| Formula | Space group | System | Functional | Result | experiment |
|---|---|---|---|---|---|
| Ba2LaTaS6 | R-3 | - | GW (G0W0 from HSE06) | calculated direct gap Eg,dir 2.331 eV | - |
| Hf3 S3 Se1 Te2 | P31m | under +1.12% shear between [11-20] and [0001] | optB88-vdW | calculated direct gap Eg,dir 1.028 eV | - |
| B2 Cl2 O3 Sn1 | P31m | - | HSE06 | calculated direct gap Eg,dir 4.724 eV | - |
| ε-indium monoselenide | - | uniaxial strain ∥ [11-20]: +1.5%, transverse dimensions constant | RS-DDH | calculated direct gap Eg,dir 1.085 eV | unstrained InSe (P-6m2): band gap 1.31 eV (4 K, near-band-edge photoluminescence peak) |
| Ge2 Pb1 Te3 | Cm | ε_biax = +2% in the (001) plane | vdW-DF3-opt1 | calculated direct gap Eg,dir 0.764 eV | - |
| NaBeAs | P-6m2 | on the lattice of NaBeP | LDA | calculated direct gap Eg,dir 1.232 eV | - |
| LaY2LuO6 | P3m1 | - | DSH+SOC | calculated direct gap Eg,dir 6.976 eV | - |
| Bi2 O8 Sr3 | R-3m | - | vdW-DF2 | calculated direct gap Eg,dir 0.590 eV | - |
| Ca2BiBr | R-3m | +1% uniaxial strain along [0001] | HSE06 | calculated direct gap Eg,dir 1.135 eV; strain energy per atom 0.283 meV atom⁻¹; stress along the uniaxial loading direction (positive for tension) 0.273 GPa | - |
| MgGeN2 | R-3m | -1% biaxial strain in the (10-10) plane | EV93 | calculated direct gap Eg,dir 3.428 eV | MgGeN2 (Pna21): band gap 4.28 eV (film, optical transmittance) |
| ordered In0.25Ga0.75P0.5As0.5 | P3m1 | under an applied pressure of 2 GPa | PBEsol | calculated direct gap Eg,dir 0.631 eV | - |
| Ge2 Ni1 Pt1 Zr2 | P-4m2 | - | HSE06 | calculated direct gap Eg,dir 1.009 eV | - |
| K1 Sb1 Sr1 | P6_3/mmc | - | PBE0-1/3 | calculated direct gap Eg,dir 2.033 eV | - |
| C1 Cu1 N1 Se1 | R3m | at the lattice parameters of CuCNS | HSE06 | calculated direct gap Eg,dir 3.314 eV | - |
| Cd1 O3 Zn2 | P3m1 | - | HSE06 | calculated direct gap Eg,dir 1.440 eV | - |
| Li1 Ni1 Si1 Y1 | F-43m | - | LDA | calculated direct gap Eg,dir 1.087 eV | - |